First-principles data

* Sc2C in P-3m1, Ta substituting for Sc, 1 in 18: PET-OMAD-S (machine-learned potential) substitution energy -0.19 eV
* Cs2Rb2OBr2 in I4/mmm: MACE-MPA-0 (machine-learned potential) energy of mixing from Rb4OBr2 and Cs4OBr2 in the I4/mmm structure -22.87 meV/atom
* Sc3NO3 in P21/m: r2SCAN hole mass (harmonic mean over directions) 1.198 m_e
* cubic Hf₃Ag in Pm3̄n, No. 223: PBEsol density of states within about 0.4 eV of the Fermi level 1.067 states/eV per atom
* tetragonal Cu₂CdGeTe₄ in I4̄2m, No. 121, Na(Cd) defect, 1 in 4: HSE06 calculated widest gap near the Fermi level 0.760 eV, calculated gap between filled and empty levels 0.000 eV
* monoclinic MgSbSe₂I in C2/m, No. 12, (1 0 0)-oriented surface, 13.2 Å film: HSEsol (remark: doubtful: it includes the strain energy of another functional's geometry) surface energy 0.20 J/m²
* tetragonal TaW₂Mo in P4mm, No. 99, (1 1 0)-oriented surface, 6.7 Å film: HSE12s density of states within about 0.2 eV of the Fermi level 0.790 states/eV per atom
* monoclinic ZrCu₉Zn₂ in C2/m, No. 12, neutral V(Cu) defect (site 2 of 3), 36-atom cell: HISS density of states within about 0.4 eV of the Fermi level 0.365 states/eV per atom
* monoclinic MgSnSi₂O₇ in C2, No. 5, Ge(Si) defect, 1 in 6: PBEsol0 calculated widest gap near the Fermi level 5.913 eV, calculated gap between filled and empty levels 5.913 eV
* monoclinic BaAg₂SiS₂Te₂ in C2, No. 5, (1 0 0)-oriented surface, 7.1 Å film: PBEsol electron affinity 3.54 eV
* tetragonal Cd₂Hg₂ZnTe₅ in I4̄m2, No. 119, (1 0 0)-oriented surface, 4.5 Å film: PBEsol electron affinity 3.61 eV
* super-Cmcm indium(III) antimonide, Bi(In) defect (site 2 of 2), 1 in 12: GAM (remark: doubtful: it includes the strain energy of another functional's geometry) substitution energy -0.01 eV
* monoclinic Ga₈Al₂AsPSb₈ in Cm, No. 8: PBEsol volume 27.3 Å³ per atom
* tetragonal La₂Pd₅Ge₂ in P4/mmm, No. 123: rev-vdW-DF2 density of states within about 0.4 eV of the Fermi level 0.472 states/eV per atom
* NiCu4Al2 in Cm, (010) surface, 3.6 Å film: LDA (remark: doubtful: it includes the strain energy of another functional's geometry) surface energy 1.97 J/m²
* monoclinic Si₂CGe in Cm, No. 8, (0 1 0)-oriented surface, 8.3 Å film: HSE06 calculated band gap 0.89 eV
* Pt3Au2Cu4 in C2/m, (100) surface, 16.0 Å film: BEEF-vdW work function 5.09 eV
* LaYP2 in R-3m: r2SCAN density of states within about 0.2 eV of the Fermi level 0.056 states/eV per atom
* monoclinic W₂Nb₂VCr₃C₆ in Pm, No. 6: MACE-MPA-0 (machine-learned potential) highest zone-centre vibration of the computed cell 590.1 cm⁻¹
* hexagonal ZrRhAs in P6̄2m, No. 189, (101̄0)-oriented surface, 11.5 Å film: HSEsol (remark: doubtful: the cell's symmetry or starting geometry may have kept it from a lower structure) work function 3.51 eV
* FrCdI3 in C2/m, (001) surface, 12.2 Å film: HSE06 mean distance to the nearest neighbour 3.024 Å, distance between the film's outermost nuclei 9.340 Å, shortest distance between two atoms 2.742 Å
* tetragonal BaMgGa₃ in I4̄m2, No. 119: PET-OMAD-S (machine-learned potential) bulk modulus 42 GPa
* AlB2-type chromium diboride, (101̄1)-oriented surface, 3.9 Å film: HSE06 density of states within about 0.2 eV of the Fermi level 0.186 states/eV per atom, spin polarisation near the Fermi level 19.42 %, largest spin moment on one atom 1.984 μB
* thortveitite-type manganese(II) pyroarsenate, (1 1 0)-oriented surface, 5.2 Å film: LDA (remark: not the ground state) surface energy 0.76 J/m²
* sillimanite (Al2SiO5) in Pnma: TPSSh calculated widest gap near the Fermi level 6.386 eV, calculated gap between filled and empty levels 6.386 eV [experiment: band gap = 9.1 eV (single crystal, XPS valence edge plus core-level electron energy loss onset)]
* In2AlP3 in Pm: LDA calculated widest gap near the Fermi level 1.067 eV, calculated gap between filled and empty levels 1.067 eV
* PdPtNi2GeTi in P4mm: PBEsol energy of mixing from Pd2Ni2GeTi and Pt2Ni2GeTi in the P4mm structure 24.56 meV/atom
* trigonal CaBi₂O₆ in P3̄1m, No. 162: HSE06 calculated widest gap near the Fermi level 2.638 eV, calculated gap between filled and empty levels 2.638 eV
* rhombohedral MnV₂ZrO₆ in R3, No. 146: HSE06 calculated gap between filled and empty levels 2.184 eV, largest spin moment on one atom 4.348 μB
* monoclinic Y₂Sc₃InN₆ in P2/m, No. 10, neutral Sc(Y) defect, 24-atom cell, from the pure elements: PET-OMAD-S+D3(BJ) (machine-learned potential) formation energy -0.48 eV
* trigonal Ra₄Mg₄Sb₃PH₄ in P3m1, No. 156: SOGGA mean electron effective mass 0.33 electron masses
* Ti6Sn2O in Fm-3m, (111) surface, 9.5 Å film: HSE06 density of states within about 0.2 eV of the Fermi level 0.780 states/eV per atom